Simulation summary

Compound	Space group	Case	Functional	Remark	Atomic volume [Å³/atom]	expt.
frankdicksonite (barium fluoride)	-	on the r2SCAN structure	AFQMC	in a supercell of 6 atoms, carried to the infinite crystal by the RPA	19.7	volume 19.86 Å³/atom (diffraction)
orthorhombic palladium disulfide	-	-	PBE0	-	21.9	volume 18.99 Å³/atom (diffraction)
CsInCl3	I4/m	-	DFT (LDA)	-	29.0	-
WAl4	Cm	-	DFT-PBE	-	16.2	-
cubic Laves phase GdRh2	-	-	PBE+D3	-	17.4	-
ScNi	Pm-3m	-	DFT-HSE06	-	15.7	volume 15.94 Å³/atom (diffraction)
ScPd	Pm-3m	-	r²SCAN+D4	-	17.7	volume 17.69 Å³/atom (diffraction)
potassium hydroxide	P21/c, no. 14	-	PET-OMATPES (a learned potential that was trained on r²SCAN), at its own relaxed structure and not DFT's	-	13.5	volume 14.04 Å³/atom (diffraction)